DFT results

| compound | space group | system | functional | remark | result | experiment |
|---|---|---|---|---|---|---|
| WMoS4 | #12 | external pressure of 6 GPa | PBE+D3(BJ) | - | volume 16.0 Å³/atom | - |
| Ni | Fm-3m | - | DFT (r2SCAN) | - | density of states within about 0.2 eV of the Fermi level 1.216 states/eV per atom; mean Fermi velocity 3.604 10⁵ m/s; spin polarisation near the Fermi level -76.76 %; largest spin moment on one atom 0.807 μB | ordered moment = 0.6 μB (for Ni, reduced to saturation at 0 K) |
| V6PtPd | P4/mmm | - | DFT (PBE) | - | lattice constant a 4.159 Å; lattice constant c 6.434 Å; density 9.061 g/cm³; mean distance to the nearest neighbour 2.628 Å | - |
| BiSb3Se3Te3 | - | atomically thin sheet, isotropic in-plane strain of +1.2% | DFT (PBEsol) | doubtful | electron affinity 4.58 eV | - |